Calculated properties

We ran HSE06 hybrid DFT on NiY₂BaO₅ (No. 71) and found that its calculated least direct gap is 3.87 eV. As measured, it has a band gap of 2.3 eV (photoemission and inverse photoemission).